Simulation summary

Compound	Space group	Case	Theory	Remark	Result	experiment
TaRh	Cmcm	-	RPA@r²SCAN	doubtful: it includes the strain energy of another functional's geometry	total energy with respect to the P4/mmm structure 19.22 meV atom⁻¹	-
tetragonal PdCuZnAl	P4mm, #99	-	r2SCAN	-	in-plane ρ0 × λ (⊥ c) 8.380 10⁻¹⁶ Ω m²; ρ0λ along c 9.266 10⁻¹⁶ Ω m²	-
trigonal Nb4TiMo	P-3m1, #164	-	HSE06	-	C33 237.4 GPa; C44 38.08 GPa; ν_VRH 0.419; longitudinal acoustic velocity (polycrystalline average) 5.211 km/s; S-wave velocity of the polycrystalline material 1.945 km/s; Debye temperature from elastic constants 254.8 K	-
trigonal RbLiZnO2	P3m1, #156	-	r2SCAN	-	formation energy -1.6 eV per atom	-
trigonal ScInGaAl3P6	P3, #143	-	PBEsol	-	longitudinal acoustic velocity (polycrystalline average) 6.106 km/s; S-wave velocity of the polycrystalline material 3.026 km/s; Debye temperature from elastic constants 360.8 K	-
orthorhombic PbSi7C2Ge6	Imm2, #44	-0.8% uniaxial strain along [001]	r²SCAN+rVV10	-	density of states within about 0.4 eV of the Fermi energy 0.191 states/eV per atom	-
hexagonal VRuGe	P-6m2, #187	-	LDA	-	volume per atom 13 Å^3/atom	-
MgCu2GeTeSe3	Cm	-	PET-OMAD-S (machine-learned potential)	-	isotropic shear modulus μ (Hill approximation) 20.33 GPa; E_Hill 54.56 GPa; maximum zone-centre phonon frequency ω_max of the modelled cell 278.1 1/cm; energy relative to the composition-weighted average of MgCu2GeSe4 and MgCu2GeTe4 in their I-42m forms 6.846 meV atom⁻¹; ν_VRH 0.342; longitudinal acoustic velocity (polycrystalline average) 4.042 km/s	-
monoclinic LaCO	C2/m, #12	-	HSE06	-	theoretical bandgap energy 4.5 eV	-
triclinic In2AlGaSe4	P1, #1	-	HSE06	-	volume per atom 29 Å^3/atom	-
tetragonal Nb2OsNiSn2	I-42d, #122	-	LDA	doubtful: it includes the strain energy of another functional's geometry	formation energy -0.3 eV per atom	-
As2S2Te	R3m	on the lattice of Sb2S2Te	r²SCAN+rVV10	-	mean nearest-neighbour distance 2.731 Å; avg. NN distance at the As site (6 neighbors) 2.761 Å	-
orthorhombic CaAl2Te2Se2	Pnc2, #30	-	r2SCAN	-	static relative permittivity 15	-
K2HfCl2I4	C2/m	-	GW (G0W0 from PBEsol)	-	theoretical minimum vertical band gap 4.069 eV	-
cubic Rb2Pt	Fm-3m, #225	-	WC	-	average electron effective mass 0.59 m_0	-
orthorhombic Cd2SnO4	Pbam, #55	-	PBEsol+D3	without LO-TO splitting	highest optical phonon frequency at Γ 587 1/cm	-
rhombohedral AlPt2Zn2Ga2	R-3m, #166	-	r2SCAN	-	volume per atom 15 Å^3/atom	-
thortveitite (Sc2Si2O7)	C2/m	-1.2% biaxial strain in the (001) plane	PBEsol	-	volume per atom 11 Å^3/atom	unstrained Sc2Si2O7 (C2/m): volume = 11.47 Å³/atom (diffraction)
Y3PdAl5	P-62m	-	HISS+SOC	-	theoretical bandgap energy 0.0 eV	-
anti-ThCr2Si2-type Gd2BiO2	-	-	LDA (VWN)	-	theoretical bandgap energy 0.0 eV	-
Zr2WC2	R3m	on the lattice of Ti2WC2	PBEsol	-	ρ0λ along c 19.23 10⁻¹⁶ Ω m²	-
rhombohedral Y2Rh3Ge	R-3m, #166	-	BEEF-vdW	-	formation energy -0.9 eV per atom	-
monoclinic Ca2CdBr6	C2/m, #12	-	r²SCAN+D3(BJ)	-	volume per atom 31 Å^3/atom	-
zinc-blende BeS	F-43m, #216	-1% biaxial strain in the (110) plane	HSE06	-	theoretical minimum vertical band gap 6.816 eV	-
orthorhombic CaCuZn	Imma, #74	-	PET-OMAD-S (machine-learned potential)	-	isotropic shear modulus μ (Hill approximation) 24.18 GPa; E_Hill 63.73 GPa; ν_VRH 0.318; longitudinal acoustic velocity (polycrystalline average) 4.157 km/s; S-wave velocity of the polycrystalline material 2.147 km/s; Debye temperature from elastic constants 273.9 K	-
orthorhombic Mg2ZnIn	Cmmm, #65	-	vdW-DF3-opt1	-	formation energy -0.1 eV per atom	-
orthorhombic NbVB2	Amm2, #38	-	HSE06	-	density of states within about 0.2 eV of the Fermi energy 0.211 states/eV per atom; ⟨vF⟩ 5.099 10⁵ m/s; isotropic shear modulus μ (Hill approximation) 227.1 GPa; E_Hill 540.2 GPa; ν_VRH 0.189; longitudinal acoustic velocity (polycrystalline average) 9.338 km/s	-
monoclinic RhBr3	C2/m, #12	-	rVV10	-	volume per atom 27 Å^3/atom	-
α-Ta2C	P-3m1	+2.4% shear strain between [11-20] and [1-100]	HSE06	doubtful	⟨vF⟩ 4.690 10⁵ m/s	-
trigonal NaAg3Li2Sb2	P3m1, #156	-	r2SCAN	doubtful: the cell and its end members may not have kept one structure	energy relative to the composition-weighted average of Na2LiSb and Ag2LiSb in their P63/mmc forms -0.855 meV atom⁻¹	-
Li2CdSnTeSe3	Cm	-	PBEsol	-	average electron effective mass 0.15 m_0	-
orthorhombic Ti2NbMoN2	Imm2, #44	-	PET-OMAD-S (machine-learned potential)	without LO-TO splitting	highest optical phonon frequency at Γ 674 1/cm	-